Ag2FeO2 (space group R-3m) by PET-OMat-S (machine-learned potential) (remark: doubtful: it relaxed to a cell whose proportions differ from the given one's by over 8%) => average volume per atom 12.3 Å^3/atom
trigonal Te, at p = 3 GPa by PBE+D3(BJ) => ΔV/V_0 -6.898 %
layered alpha-LiAlO2 by PBE+D3(BJ) => frequency of the lowest Γ-point optical mode (negative values denote imaginary frequencies) 276.3 cm-1
Ge2Sb2S5 (space group P-3m1) by HSEsol => calculated band gap 0.65 eV
hollandite-type RbRu4O8, +2.4% biaxial strain parallel to (001) by PET-OMAD-S (machine-learned potential) => energy relative to the unstrained structure 8.969 meV/atom, ⟨σ_∥⟩ (tension positive) 5.020 GPa
YMnCo (space group Imma), -2% biaxial strain in the (001) plane by DFT-PBEsol => net magnetic moment μ 0.78 μB/atom
Ag2PbGeO4 (space group P-3m1) by SevenNet-l3i5 (machine-learned potential) => G_Hill 20.35 GPa, VRH Young's modulus 56.99 GPa, c11 108.1 GPa, c12 60.61 GPa, c13 86.43 GPa, c33 272.7 GPa
InGa2Al2As5 (space group I-4m2), +3% biaxial strain parallel to (001) by SevenNet-l3i5 (machine-learned potential) => average volume per atom 25.6 Å^3/atom
YB3O6 (space group Ibam), +2.4% biaxial strain in the (100) plane, other dimensions held by DFT (LDA) => calculated band gap 4.55 eV
Y5Cr2B7 (space group Cmmm) by DFT-PBE => largest on-site spin moment 1.020 μ_B
GeSnS2 (space group Pma2) by vdW-DF-cx => average electron effective mass 0.32 m₀
CsMgBi (space group P4/nmm) by DFT-r2SCAN => c13 9.69 GPa, c33 22.90 GPa, c44 6.27 GPa, ν_H 0.242, longitudinal acoustic velocity (polycrystalline average) 2.447 km s⁻¹, isotropic aggregate V_S 1.427 km s⁻¹
CdZnS2 (space group P-4m2), on the lattice of CdZnSe2 by Stillinger-Weber (force field) => c44 41.37 GPa, ν_H 0.219, longitudinal acoustic velocity (polycrystalline average) 5.019 km s⁻¹, isotropic aggregate V_S 3.010 km s⁻¹, θ_D from elastic constants 338.5 K
BaCaTi2O6 (space group Amm2) by rigid-ion Morse (force field) (remark: doubtful: it relaxed to a cell whose proportions differ from the given one's by over 8%) => average volume per atom 12.1 Å^3/atom
CdZnTe2 (space group P-4m2) by PET-OMAD-S (machine-learned potential) => average volume per atom 31.0 Å^3/atom
Cd2AsCl (space group R-3m), at p = 6 GPa by WC => calculated band gap 0.00 eV
β-tin-type InSb, +1.6% biaxial strain parallel to (001) by DFT-r2SCAN => average volume per atom 28.2 Å^3/atom [experiment: unstrained InSb (F-43m): volume 34.12 Å³/atom (diffraction)]
Nb4TaN5 (space group R-3m) by DFT (LDA) => average DOS within approximately ±0.2 eV of the Fermi level 0.454 states/eV per atom
CuZnO2 (space group P3m1) by DFT-PBEsol => average volume per atom 11.5 Å^3/atom
LuPbAsI2 (space group P-6m2) by r²SCAN+rVV10 => average volume per atom 43.6 Å^3/atom
rutile IrO2, uniaxial [001] strain of -1.5% by PET-OMat-S (machine-learned potential) => energy relative to the unstrained structure 3.026 meV/atom, applied uniaxial stress (σ > 0 for tension) -6.039 GPa
Cu3PS4 (space group Pmn21) by LAK (remark: doubtful) => harmonic mean of the directional hole effective masses 0.749 m₀
MnFeNi2 (space group P4/mmm) by DFT-PBEsol (remark: not the ground state; doubtful) => average band velocity magnitude at E_F 2.389 10⁵ m/s
AlBP2 (space group P-3m1) by r²SCAN+rVV10 => average DOS within approximately ±0.2 eV of the Fermi level 0.285 states/eV per atom
Sn2GeSi (space group P3m1) by PET-MAD-S 1.6 (machine-learned potential) => G_Hill 28.65 GPa, VRH Young's modulus 73.19 GPa, c11 96.36 GPa, c12 41.07 GPa, c13 25.81 GPa, c33 114.6 GPa
Ca2ZnGe3H2 (space group Pm) by DFT-PBE => calculated band gap 0.00 eV
TmNi8P2 (space group C2/m) by DFT-PBE => a 10.72 Å, cell length b 3.665 Å, unit-cell parameter c 8.512 Å, conventional unit-cell parameter β 127.0 °
SiSn (space group P-3m1) by DFT-PBE => bulk modulus 48 GPa
RhAgCd2 (space group Fm-3m), same cell size and shape as AuAgCd2 by DFT (LDA) (remark: without LO-TO splitting) => highest Γ-point phonon frequency 156 cm-1
NbNO (space group I41md) by PBE0@PBE => calculated band gap 3.03 eV [experiment: NbNO (P21/c): band gap 2.1 eV (film)]
Zr3NbMo2N6 (space group Cm), -1% biaxial strain parallel to (010) by DFT-r2SCAN => a 15.39 Å, cell length b 3.125 Å, unit-cell parameter c 5.656 Å, crystal density 7.846 g/cc, average distance from each atom to its closest neighbor 2.190 Å, minimum first-shell coordination distance d_min of Mo 2.194 Å
ScGa2AlO6 (space group R3) by MACE-MPA-0 (machine-learned potential) => c44 75.03 GPa, ν_H 0.301, longitudinal acoustic velocity (polycrystalline average) 7.683 km s⁻¹, isotropic aggregate V_S 4.096 km s⁻¹, θ_D from elastic constants 629.9 K